Simulation summary

Mn2FeN3 (space group I4/mmm) by r2SCAN -> theoretical energy gap 0.00 eV
KLi3Mg4V4Si16O48 (space group P-1) by HSE06 -> theoretical energy gap 4.56 eV
Na2ZnSe2 (space group Ibam) by HSE06 -> theoretical energy gap 2.81 eV [measured: band gap = 2.9 eV (powder, diffuse reflectance)]
Sc2VTe3 (space group P63/mcm) by r²SCAN+rVV10 -> theoretical energy gap 0.00 eV
InAlP2 (space group Pna21) by HSE06 -> theoretical energy gap 2.52 eV [measured: Al0.5In0.5P (alloy, F-43m): smallest direct gap = 2.69 eV (film, 5 K)]
CaAu3Ta6Nb5O30 (space group R3) by HSE06 -> theoretical energy gap 2.06 eV
MgAlSbSe (space group Pca21) by r²SCAN+rVV10 -> theoretical energy gap 2.16 eV
LaGaSb2 (space group C2221) by HSE06 -> theoretical energy gap 0.00 eV
Nb2WB2 (space group P4/mbm) by PBEsol -> theoretical energy gap 0.00 eV
Y2HfS5 (space group Pnma) by HSE06 -> theoretical energy gap 2.03 eV
Gd2O2(SO4) (space group C2/c) by HSE06 -> theoretical energy gap 6.94 eV
ordered Mg0.5Zn0.5S (space group P-4m2) by HSE06 -> theoretical energy gap 3.81 eV
luzonite Ga3AlAs4 (space group P-43m) by HSE06 -> theoretical energy gap 1.74 eV [measured: Ga0.75Al0.25As (alloy, F-43m): band gap = 1.81 eV (film, 300 K, direct, reflectivity)]
silicon monotelluride (space group P21/c) by HSE06 with spin-orbit coupling -> theoretical energy gap 0.46 eV [measured: SiTe (amorphous): optical gap = 1.24 eV (mobility edge to mobility edge transition, pump-probe reflectivity)]
SrBe3O4 (space group P-62c) by HSE06 -> theoretical energy gap 5.72 eV
MgWN2 (space group P-6m2) by r2SCAN -> theoretical energy gap 0.68 eV
ScZr2PS4 (space group R-3m) by r2SCAN -> theoretical energy gap 0.00 eV
Ba4Nb3F20 (space group Cc) by HSE06 -> theoretical energy gap 1.96 eV
RbKSe (space group F-43m) by HSE06 -> theoretical energy gap 2.80 eV
LaLuSe3 (space group P21/m) by HSE06 -> theoretical energy gap 1.64 eV
LiScSiO4 (space group Pnma), start: r²SCAN by GW (G0W0@r²SCAN) -> theoretical energy gap 8.13 eV
Ba2BiInS5 (space group Cmc21) by HSE06 -> theoretical energy gap 2.27 eV [measured: band gap = 1.55 eV (UV-vis-NIR optical absorption)]
RhPd4In4Ga (space group R3m) by HSE06+D3 -> theoretical energy gap 0.00 eV
LiSc2Ti2N5 (space group P42/n) by HSE06 -> theoretical energy gap 1.30 eV